Simulation summary

CoPt2Si6 (No. 139), shear strain of +2.25% between the [100] and [001] directions; PBEsol; electronic DOS in a window of about ±0.2 eV centered on the Fermi energy 0.170 states/eV per atom; energy difference ΔE with respect to the unstrained lattice 1.305 meV per atom; tangential stress 1.264 GPa
IrSi (No. 198); PET-OMat-S (machine-learned potential); arithmetic mean of the Voigt and Reuss shear moduli 82.56 GPa; Young's modulus (Voigt–Reuss–Hill average) 221.9 GPa; C11 339.4 GPa; C12 185.5 GPa; C44 86.50 GPa
KLaMoO4 (No. 129); PBEsol; minimum optical phonon frequency ω_min at the Γ point (imaginary modes negative) 52.71 cm^-1
orthorhombic Co2Si, ferromagnetic; RPBE; electronic DOS in a window of about ±0.4 eV centered on the Fermi energy 0.951 states/eV per atom; spin polarization P close to the Fermi level -9.17 %; maximum local spin moment 0.475 μ_B
rosiaite (PbSb2O6); HSE06@PBE; computed band gap 3.11 eV [lab value: band gap 3.54 eV (powder, UV-vis diffuse reflectance)]
BiScSeTe2, sheet, +2.4% uniaxial strain along a shortest lattice vector; PBEsol; in-plane transverse strain -0.494 %
β-LiAl, at 5 GPa; LDA; volume per atom 14.1 Å^3/atom
TlBiO3 (No. 57), keeping the TlVO3 lattice; HSE06; computed band gap 1.70 eV
rhombohedral BaTiO3, ε_biax = +1.6% in the (10-10) plane; PBE; computed band gap 2.53 eV [lab value: unstrained BaTiO3 (tetragonal perovskite): band gap 3.2 eV (approximate value)]
CuGaSSe (No. 25); rSCAN (remark: doubtful: it includes the strain energy of another functional's geometry); E_form -0.64 eV per atom
TaSi3C4 (No. 156); PBEsol; electronic DOS in a window of about ±0.2 eV centered on the Fermi energy 0.357 states/eV per atom
PbZnS2 (No. 160); PET-MAD-S 1.6 (machine-learned potential); volume per atom 26.0 Å^3/atom
D022-TiGa3 (No. 139); CHGNet 0.3.0 (machine-learned potential); volume per atom 16.0 Å^3/atom [lab value: volume 15.67 Å³/atom (diffraction)]
GaSe, 2D sheet; PBEsol; minimum optical phonon frequency ω_min at the Γ point (imaginary modes negative) 54.13 cm^-1
NiMnSb (No. 119); PBEsol (remark: not the ground state); total magnetic moment per atom 0.00 Bohr magnetons per atom [lab value: NiMnSb (half-Heusler, F-43m): saturation moment per atom 1.3 μB (approximate value)]
InSbSe3, 2D sheet, keeping the BiSbSe3 lattice; PBE (remark: doubtful); harmonic average of the effective mass of holes over crystal directions 0.414 m0
AlN, ε_[0001] = -1%, uniaxial; PBEsol; static dielectric constant κ 8.7 [lab value: unstrained AlN (P63mc): static permittivity 9.1 (zero frequency)]
Sc7AlN8 (No. 12); PBEsol; cell parameter a 13.68 angstrom; b-axis lattice constant 3.131 angstrom; c 10.38 angstrom; volumetric mass density 4.335 g/cc; ⟨dNN⟩ 2.191 angstrom; β angle of the conventional unit cell 128.5 degrees
Nb2Cd3P4 (P-43m); r²SCAN; volumetric mass density 5.397 g/cc; ⟨dNN⟩ 2.510 angstrom; cell parameter a 5.839 angstrom; mean P-site bond distance (CN = 5) 2.540 angstrom
cubic perovskite PbZrO3; GLLB-SC; computed band gap 4.64 eV
CdI2, 2D sheet, in-plane εxx = εyy = -2%; PW91; VBM depth below vacuum 6.30 eV
bcc Ni; revPBE; electronic DOS in a window of about ±0.2 eV centered on the Fermi energy 1.666 states/eV per atom; average Fermi velocity 2.637 10⁵ m/s; spin polarization P close to the Fermi level -69.75 %; maximum local spin moment 0.558 μ_B [lab value: Ni (Fm-3m): ordered moment 0.6 μB (for Ni, reduced to saturation at 0 K)]
fluorite-type MgF2, at 16 GPa; GW (G0W0 from LDA); computed band gap 11.80 eV [lab value: MgF2 (P42/mnm) at ambient pressure: band gap 12.0 eV]
Cu2PtO2 (No. 15); PBEsol; mean Pt-site bond distance (CN = 4) 2.340 angstrom